Calculated properties

## kesterite Cu2ZnGeS4 (I-4)
optB86b-vdW results
atomic volume: 18.7 Å³/atom

## AuIn2 (Fm-3m)
DFT-LDA results
atomic volume: 22.5 Å³/atom
expt.: volume 22.91 Å³/atom (diffraction)

## EuIr2Si2 (I4/mmm)
revPBE+D3 results
atomic volume: 16.4 Å³/atom
expt.: volume 16.78 Å³/atom (diffraction)

## Heusler Ni2VSn (Fm-3m)
rVV10 results
atomic volume: 14.1 Å³/atom
expt.: volume 13.74 Å³/atom (diffraction)

## monoclinic TaNi3
vdW-DF3-opt2 results
atomic volume: 12.1 Å³/atom
expt.: TaNi3 (Pmmn): volume 12.22 Å³/atom (diffraction)

## Ba2SmInTe5 (Cmc21)
B3LYP results
atomic volume: 40.0 Å³/atom
expt.: volume 35.76 Å³/atom (153 K, diffraction)

## delafossite LaCuO2
r²SCAN+rVV10 results
atomic volume: 17.9 Å³/atom
expt.: volume 18.10 Å³/atom (diffraction)

## CsCl-type ScAu
revPBE results
atomic volume: 20.2 Å³/atom
expt.: volume 19.14 Å³/atom (diffraction)